DFT results

PtPdTe4 (P2_1/c), (010) surface plane, 10.2 Å slab by GGA-PBEsol -> surface energy 0.43 J/m²
ZnTe (I-4m2), neutral Te monovacancy, Zn-rich chemical potentials, 32 atoms per supercell, biaxial ε_∥ = +1.5% in (001) by GGA-PBEsol -> E_form 2.37 eV
BAs (P6_3/mmc), two-dimensional (2D) nanosheet, number of layers: 3 by r²SCAN -> E_vac − E_CBM 4.90 eV
TiSiO4 (Cmmm) by GGA-PBE -> cell length a 6.307 Å, unit-cell edge length b 6.371 Å, c-axis length 2.812 Å, density 4.113 g/cm3, average nearest-neighbor distance 1.845 Å, separation of the closest pair of atoms 1.826 Å
Hg5Se4Te (I-4m2), (100) surface plane, 8.8 Å slab by GGA-PBEsol -> E_vac − E_CBM 4.68 eV
L10 MnGa, (110) surface plane, 3.8 Å slab by GGA-PBE -> density of states N(E) averaged over approximately E_F ± 0.2 eV 1.012 states/eV per atom, spin polarization near the Fermi level -62.44 %, maximum site-projected spin moment 3.377 μ_B
MoSTe, Bi substituting for Te in a sheet, 1 in 12 by LDA (remark: doubtful) -> total spin magnetic moment of the cell 0.000 μ_B, maximum site-projected spin moment 0.000 μ_B
K2PdCl4 (P4/mmm), substitutional Ba on the K site, biaxial ε_∥ = +0.75% on (001), doping level 1/8 by LAK -> maximum site-projected spin moment 0.182 μ_B
alpha-GeSe (Pnma), two-dimensional (2D) nanosheet, number of layers: 3 by LDA -> VBM depth below vacuum 4.91 eV; vs measured: GeSe (orthorhombic (GeS-type, Pnma)): ionisation energy 5.47 eV (photoemission)
Li4TaNb3O12 (R3) by optB88-vdW -> hole effective mass (harmonic mean over directions) 1.960 m_e
fluorite CaF2, (111) surface plane, 15.7 Å slab by r²SCAN -> surface energy 0.49 J/m²; vs measured: surface energy 0.45 J/m² ((111) face, 298 K)
InAlAsSb (R3m), (11-20) surface plane, 6.5 Å slab by GGA-PBEsol -> computed energy band gap 0.20 eV
Ta2VSi6 (C222), (001) surface, 13.0 Å film by GGA-PBE -> E_vac − E_F 4.04 eV
α-NaHg, (001) surface plane, 10.7 Å slab by PBEsol+D3(BJ) -> E_vac − E_F 2.90 eV
K2TaNbO6 (Fm-3m) by GGA-PBEsol -> ⟨ε_∞⟩ 5.986, directionally averaged long-wavelength refractive index 2.447, extraordinary minus ordinary refractive index 0.000; vs measured: KTa0.5Nb0.5O3 (alloy): refractive index 2.275 (film, at 488 nm)
CeCoSn (P4/nmm) by PET-OMat-S (machine-learned potential) -> enthalpy of formation -0.44 eV per atom
Ti5CN4 (Immm), (010) surface plane, 4.3 Å slab by GGA-PBE -> average nearest-neighbor distance 2.060 Å, slab thickness d between the centres of the outermost atoms 2.324 Å, separation of the closest pair of atoms 2.038 Å
rutile VO2 (P4_2/mnm) by BLYP -> net magnetic moment μ 0.33 μB/atom
Sn6S3SeTe2 (P-1) by LDA -> cell length a 4.180 Å, unit-cell edge length b 7.158 Å, c-axis length 11.05 Å
NiCdZnSn (P3m1) by GGA-PBE -> density of states N(E) averaged over approximately E_F ± 0.2 eV 0.519 states/eV per atom, average v_F 7.603 10⁵ m/s
SrCa2MgPb2 (Pmn2_1), (100) surface plane, 7.6 Å slab by GGA-PBE -> average nearest-neighbor distance 3.092 Å, slab thickness d between the centres of the outermost atoms 6.120 Å, separation of the closest pair of atoms 2.852 Å
HfSiO4 (I4_1md) by LAK (remark: doubtful: it includes the strain energy of another functional's geometry) -> excess enthalpy over a mechanical mixture of P42/mnm SiO2 and P42/mnm HfO2 182.6 meV per atom
Co3Ag (Pmmn), (100) surface plane, 4.1 Å slab by GGA-PBE -> density of states N(E) averaged over approximately E_F ± 0.2 eV 1.109 states/eV per atom, spin polarization near the Fermi level -68.06 %, maximum site-projected spin moment 1.823 μ_B
scheelite HfGeO4, (001) surface plane, 8.0 Å slab by GGA-PBEsol -> E_vac − E_CBM 3.99 eV
BC15, two-dimensional (2D) nanosheet, middle dopant pair by GGA-PBEsol (remark: doubtful: the k-mesh, or the interpolation on it, may be too coarse) -> pair binding energy (negative = bound) -0.003 eV
SiO2, slab cut parallel to the (0001) plane, around 7 Å in thickness by HSE06@PBE -> computed energy band gap 5.53 eV
CSi3 (R3m), (11-20) surface plane, 10.0 Å slab by GGA-PBEsol -> E_vac − E_F 4.75 eV
LiAg2Ge (Fm-3m), (110) surface plane, 9.1 Å slab by LDA -> E_vac − E_F 4.50 eV
CdHfO3 (R32) by GGA-PBE -> mean atomic volume 13.5 Å³ per atom
GaP, (110) film, about 12 Å thick by HSE06@PBE -> VBM depth below vacuum 5.76 eV
NbBSi2 (R3m), (11-20) surface plane, 7.8 Å slab by GGA-PBE -> density of states N(E) averaged over approximately E_F ± 0.2 eV 0.530 states/eV per atom
GeSi2N4 (Pm), neutral N monovacancy (site 2 of 8), relative to the pure elements, supercell of 28 atoms by SevenNet-0 (machine-learned potential) -> E_form 2.99 eV